formula, space group, system, functional, remark, result, observed
TaPtSi, F-43m, -, PBEsol, -, heat of formation -0.3 eV/atom, -
Ni2Ti3O8, C2/m, -, PBEsol, -, largest local spin magnetic moment μ_spin 1.488 μ_B, -
tetragonal Pb4CdS5, I4/mmm, -, mBJ, -, electron effective mass m* 0.31 m_e, -
tetragonal Co2LuAs2, I4/mmm, -, PBEsol, -, wavenumber of the lowest-lying optical phonon at the Brillouin zone centre (negative if imaginary) 106.4 cm^-1, -
trigonal RhIrBaO6, P-31m, -, r2SCAN, -, total magnetic moment per atom 0.0 μ_B/atom, -
monoclinic Cu2SiS3, -, pressure: 5 GPa, HSE06, -, V/N 17 Å³/atom, -
La6Co2Pd, P-31m, P-31m order with 33% unlike pairs, PBEsol, -, mean density of states in a window of roughly ±0.4 eV centred on EF 1.102 states/eV per atom; total energy minus that of the P-31m configuration in which 67% of pairs are unlike 9.608 meV atom⁻¹, -
tetragonal Ag3Ni4Co, P4mm, -, EAM (force field), without LO-TO splitting, highest phonon wavenumber at q = 0 (without LO–TO splitting) 256 cm^-1, -
tetragonal Pd5MnCd4, P4/mmm, "AFM, alternating (001) planes", PBEsol, -, mean density of states in a window of roughly ±0.4 eV centred on EF 0.320 states/eV per atom; largest local spin magnetic moment μ_spin 3.857 μ_B, -
orthorhombic RuMnSc4, Pmmn, -, r2SCAN, -, density ρ 4.628 g/cm3; average nearest-neighbor distance ⟨dNN⟩ 2.772 Å; length of lattice vector a 3.366 Å; lattice constant b 4.848 Å; unit-cell edge length c 14.77 Å; mean distance between the Sc site and its first-shell neighbors 3.167 Å, -
hexagonal WMoN2, P-6m2, pressure: 10 GPa, PBEsol, -, mean density of states in a window of roughly ±0.4 eV centred on EF 0.521 states/eV per atom, -
rhombohedral Ga5NAs2Sb2, R3m, -, LDA, doubtful: it includes the strain energy of another functional's geometry, heat of formation 0.0 eV/atom, -
Li2Ba2BiSb, Imma, +1% biaxial strain in the (001) plane, HSE06, -, theoretical minimum vertical band gap 0.797 eV; strain energy 1.048 meV atom⁻¹; mean in-plane normal stress in the tension-positive convention 0.584 GPa, -
monoclinic Zn4TeSSe2, Cm, uniaxial strain ε = -1.2% along [010], r2SCAN, -, V/N 23 Å³/atom, -
tetragonal VTiO4, I-4m2, -, PBEsol, -, V/N 11 Å³/atom, -
cubic Rh2MnMg, Fm-3m, cell parameters taken from MgTaRh2, r2SCAN, -, elastic stiffness constant C12 84.51 GPa; elastic stiffness constant C44 75.68 GPa; largest local spin magnetic moment μ_spin 3.988 μ_B; νH 0.280; polycrystalline P-wave velocity 4.843 km/s; transverse elastic wave velocity in the polycrystal 2.676 km/s, -
SnZn5S3TeSe2, Cm, -, WC, doubtful: it includes the strain energy of another functional's geometry, heat of formation -0.5 eV/atom, -
PdCu, R-3m, -, r2SCAN, -, heat of formation -0.1 eV/atom, PdCu (Pm-3m): formation enthalpy = -25.3 kJ/mol
AsFBr2, Cm, -, LDA, doubtful, directional harmonic mean hole mass ⟨1/mh*⟩⁻¹ 0.912 m_e, -
trigonal Cd6Hg2S7Se, P3m1, cell parameters taken from Pb2Cd6S7Se, PBEsol, -, median optical excitation energy 3.749 eV, -
Cu3AsSeS3, Aem2, -, vdW-DF2, -, mean density of states in a window of roughly ±0.4 eV centred on EF 0.255 states/eV per atom, -
orthorhombic Bi3SnGaZn, Imm2, cell parameters taken from ZnGaSnSb3, optB86b-vdW, -, mean density of states in a window of roughly ±0.2 eV centred on EF 0.113 states/eV per atom, -
Zr3Ni4Ge2Si2, Immm, -, PBEsol, -, elastic Debye temperature θD 520.2 K, -
tetragonal VLaO4, I41/a, -, AM05, -, V/N 13 Å³/atom, "VLaO4 (P21/c): volume = 13.90 Å³/atom (293 K, diffraction)"
monoclinic BiInSr2O2Te3, Cm, -, SevenNet-l3i5 (machine-learned potential), -, heat of formation -1.4 eV/atom, -
tetragonal Ni3Pt2CoSi6, P4mm, uniaxial strain ε = +1% along [110], MACE-MPA-0 (machine-learned potential), -, V/N 13 Å³/atom, -
orthorhombic PdNi3, Imm2, -, WC, -, theoretical E_gap 0.0 eV, -
Cu4Co8Sn3Si, R-3m, -, SevenNet-l3i5 (machine-learned potential), without LO-TO splitting, highest phonon wavenumber at q = 0 (without LO–TO splitting) 358 cm^-1, -
orthorhombic Au, Cmcm, -, BEEF-vdW, -, V/N 19 Å³/atom, Au (Fm-3m): volume = 16.96 Å³/atom (diffraction)
hexagonal Ga3Nb4, P6/mmm, uniaxial strain ε = +0.5% along [1-100], SG4, -, mean density of states in a window of roughly ±0.2 eV centred on EF 0.841 states/eV per atom; strain energy 0.206 meV atom⁻¹; σ_uniaxial (tensile > 0) 1.009 GPa, -
CoAg3Au2Sn8, Pm, -, HSE06, doubtful: it includes the strain energy of another functional's geometry, heat of formation 0.1 eV/atom, -
orthorhombic Sn2Al2AgLiSe8, Imm2, uniaxial strain ε = +1% along [001], HSE12s, -, theoretical E_gap 0.8 eV, -